Calculated properties

PBEsol run on MnP-type RuP(100), 5.5 Å film finished: electron work function = 5.06 eV
PBE run on SnSe2 in I41/amd, Bi substituting for Sn, 1 in 8 finished: a-axis lattice constant = 7.848 Å, unit cell dimension c = 11.14 Å, mean distance between the dopant and its 6 nearest neighbours = 2.907 Å, atomic volume change ΔΩ/Ω_0 = 1.302 %
HSE06@PBE run on zinc-blende ZnS in F-43m, (110) surface, 3.8 Å film finished: calculated minimum direct band gap = 3.995 eV; vs measured: bulk ZnS (β, F-43m): band gap 3.54 eV (300 K)
PBE run on BiPd(101̄0) in P6₃/mmc, 14.7 Å film finished: N(E) within ~0.2 eV of E_F = 0.590 states/eV per atom
PBEsol run on Ti4Pt4Ge3Si in Amm2 finished: a-axis lattice constant = 4.172 Å, unit-cell parameter b = 8.347 Å, unit cell dimension c = 11.80 Å
PBE0@PBE run on wurtzite GaN in P6₃mc, neutral Ga monovacancy (V_Ga), 36-atom cell finished: calculated largest spacing between adjacent energy levels near the Fermi level = 1.363 eV, calculated E_gap (HOMO-LUMO) = 1.004 eV, total spin magnetic moment of the cell = 3 μ_B, maximum atom-resolved spin moment = 0.233 μ_B; vs measured: undoped GaN (2H, P63mc): band gap 3.39 eV (direct)
MS2 run on rock-salt RbCl(001) in Fm3̄m, 16.7 Å film finished: E_vac − E_CBM = 0.83 eV; vs measured: RbCl (Fm-3m): electron affinity 0.5 eV (film, photoelectric yield with synchrotron radiation)
r2SCAN run on CoAgCu in P3m1 (remark: not the ground state) finished: N(E) within ~0.2 eV of E_F = 0.590 states/eV per atom, mean carrier speed at the Fermi energy = 4.943 10⁵ m/s, spin polarization P close to the Fermi level = -55.14 %, maximum atom-resolved spin moment = 2.001 μ_B
PBEsol run on ordered Al₀.₂₅In₀.₇₅P₀.₅As₀.₂₅Sb₀.₂₅ in Pmm2 (remark: doubtful: the gap is so narrow that the bands may be inverted) finished: orientationally averaged effective hole mass (harmonic average) = 0.081 m₀
PBEsol run on NiAs, (10-10) film, about 9 Å thick, with Sb for the outermost As finished: average nearest-neighbor distance = 2.378 Å, thickness between the outermost atoms = 8.580 Å, nearest-neighbor distance between a substituted site and the rest of the film = 2.554 Å
PBEsol run on Fe₂CoAl(110) in P4/mmm, 5.8 Å film finished: specific surface energy = 2.37 J/m²
PBE+D3 run on AsSbSTe₂ in R3m, atomically thin sheet, 2 layers (remark: doubtful) finished: E_vac − E_CBM = 3.93 eV
r2SCAN run on SrSi2 in R-3m, neutral Sr vacancy, 36-atom cell, Si-rich (remark: doubtful: it includes the strain energy of another functional's geometry) finished: defect formation energy = 1.25 eV
SevenNet-0 (machine-learned potential) run on Cu₂ScGaO₄ in P3̄m1 finished: shear modulus (VRH average) = 37.61 GPa, VRH-averaged elastic modulus E = 103.3 GPa, elastic modulus C11 = 178.6 GPa, elastic modulus C12 = 82.15 GPa, elastic modulus C13 = 97.85 GPa, elastic modulus C33 = 393.4 GPa
MACE-MPA-0+D3(BJ) (machine-learned potential) run on MgZnPI(112̄0) in P3m1, 4.3 Å film finished: specific surface energy = 0.43 J/m²
r2SCAN run on CaPd₂As₂(100) in I4/mmm, 4.3 Å film (remark: doubtful: it includes the strain energy of another functional's geometry) finished: specific surface energy = 0.80 J/m²
PBE+D3(BJ) run on hexagonal diamond (C), (101̄0) slab, 6.5 Å film, hydrogen-capped finished: E_vac − E_VBM = 3.23 eV
WC run on Hf3Zr5C2N6 in Pm (remark: doubtful: it includes the strain energy of another functional's geometry) finished: formation enthalpy = -1.72 eV per atom
PBE run on Ge₅Si in Imm2, Si-site B (B_Si), 11.1% B finished: a-axis lattice constant = 4.006 Å, unit-cell parameter b = 12.06 Å, unit cell dimension c = 5.688 Å, mean distance between the dopant and its 4 nearest neighbours = 2.170 Å, atomic volume change ΔΩ/Ω_0 = -1.623 %
PBE run on TaWS₂Se₂ in P3m1, neutral W antisite on the Ta site (W_Ta), 24-atom cell finished: N(E) within ~0.4 eV of E_F = 0.290 states/eV per atom
PBE run on ordered Mg₀.₂Zn₀.₈S(112̄0) in R3m, 7.8 Å film finished: average nearest-neighbor distance = 2.307 Å, slab thickness between the outermost nuclei = 6.364 Å, shortest interatomic distance d_min = 2.267 Å
HSE06 run on ordered Mg₀.₈Cd₀.₂O(010) in Immm, 8.8 Å film finished: E_vac − E_CBM = 2.51 eV
optB88-vdW run on Ta₂NbC₃(101̄0) in P3̄m1, 8.2 Å film finished: electron work function = 4.11 eV
r2SCAN run on fcc Mg(311), 9.5 Å film finished: N(E) within ~0.2 eV of E_F = 0.486 states/eV per atom
MACE-MPA-0 (machine-learned potential) run on ordered WS₁.₅Se₀.₅ in P3m1, Se-site Cl (Cl_Se), 1 in 4 (remark: doubtful: it includes the strain energy of another functional's geometry) finished: substitution energy = 0.25 eV
PBEsol run on ordered Sn₀.₂Si₀.₈C in Cm, neutral Cu interstitial defect (Cuᵢ), 30-atom cell finished: calculated largest spacing between adjacent energy levels near the Fermi level = 1.176 eV, calculated E_gap (HOMO-LUMO) = 0.000 eV
LDA run on wurtzite MgTe(101̄0) in P6₃mc, 4.0 Å film finished: E_vac − E_CBM = 3.17 eV
PBEsol run on Sr2PH in P3m1, Ba substituting for Sr (6-fold site), 1 in 18 finished: substitution energy = -0.03 eV
PBE run on TaSi3C4 in P-43m finished: atomic volume = 11.6 Å3/atom
MACE-MPA-0 (machine-learned potential) run on LaPd₂Zn in P6₃/mmc, neutral C interstitial defect (Cᵢ), 32-atom cell, from the pure elements finished: defect formation energy = 2.08 eV
RPBE run on cubic KTaO₃, K-site Ba (Ba_K), 25% Ba (remark: doubtful) finished: total spin magnetic moment of the cell = 0.499 μ_B, maximum atom-resolved spin moment = 0.104 μ_B
HSE06@PBE run on MgGa₂GeN₄ in I4̄, neutral Mg monovacancy (V_Mg), 32-atom cell finished: calculated largest spacing between adjacent energy levels near the Fermi level = 0.948 eV, calculated E_gap (HOMO-LUMO) = 0.887 eV, total spin magnetic moment of the cell = 2 μ_B, maximum atom-resolved spin moment = 0.178 μ_B